BAl₃N₂P₂ (P3m1) by LAK → average volume per atom 14 Å³/atom
ScNbMnFe (P4₂/mmc) by AM05 → average volume per atom 14 Å³/atom
TmIn3 (Pm-3m) by PBEsol+U → average volume per atom 24 Å³/atom [expt.: volume = 22.10 Å³/atom (diffraction)]
PtTe₅ (Cmmm) by vdW-DF3-opt2 → average volume per atom 30 Å³/atom
B20 CoGe (P2₁3), -3.6% (001) biaxial strain by PET-OMat-S (machine-learned potential) → average volume per atom 12 Å³/atom
antiperovskite Co₄N, uniaxially strained by -1% along [001] by GGA-PBEsol → average volume per atom 10 Å³/atom
ScIrFeB₂ (I-4m2) by HSE → average volume per atom 12 Å³/atom
C₇H₄F₂Se (P2₁/m), under 1 GPa by rVV10 (remark: doubtful: the cell isn't fully relaxed) → average volume per atom 12 Å³/atom
Ge5SSe2Te2 (R-3m), at 3 GPa by r²SCAN → average volume per atom 22 Å³/atom
C₆H₁₂Cl₂HgN₄O₃ (P-1) by HSE06+D3 → average volume per atom 11 Å³/atom [expt.: volume = 10.76 Å³/atom (294 K, diffraction)]
Pb₃Hg₅S₈ (P3m1) by r²SCAN → average volume per atom 29 Å³/atom
InGaAlTe3 (Cm) by r2SCAN+D3(BJ) → average volume per atom 33 Å³/atom
LaY₃Ag₄O₄ (I4mm), +2% (100) biaxial strain by MACE-MPA-0 (machine-learned potential) → average volume per atom 20 Å³/atom
CdLaAu₂Zn₂ (P-3m1), uniaxially strained by +1.5% along [11-20] by HSE → average volume per atom 21 Å³/atom
Ba₃Mg₂Cu₂Bi₄ (P-3m1) by vdW-DF3-opt2 → average volume per atom 32 Å³/atom
rosiaite-type PbSb₂O₆, -3% (0001) biaxial strain by DFT-LDA → average volume per atom 14 Å³/atom [expt.: unstrained PbSb2O6 (P-31m): volume = 14.49 Å³/atom (diffraction)]
C₁₄H₁₄I₂N₂OZn (P-1) by r2SCAN+D3(BJ) → average volume per atom 12 Å³/atom
Pd₂AgCu₃ (P4/mmm) by r2SCAN+D3(BJ) → average volume per atom 13 Å³/atom
WMo2TaO8 (P2/m) by r²SCAN → average volume per atom 11 Å³/atom
CaAgSb (P-6m2) by GGA-PBEsol → average volume per atom 25 Å³/atom [expt.: CaAgSb (Pnma): volume = 24.75 Å³/atom (diffraction)]
Mg₂ZnCdO₄ (C2/m) by MACE-MPA-0 (machine-learned potential) → average volume per atom 11 Å³/atom
TaRh₅ (Cmmm), +1% (010) biaxial strain by PET-OMat-S (machine-learned potential) → average volume per atom 15 Å³/atom
MgAu₂F₁₂ (P-4m2) by rev-vdW-DF2 → average volume per atom 16 Å³/atom
HfReSe₃Te (P3m1) by vdW-DF → average volume per atom 27 Å³/atom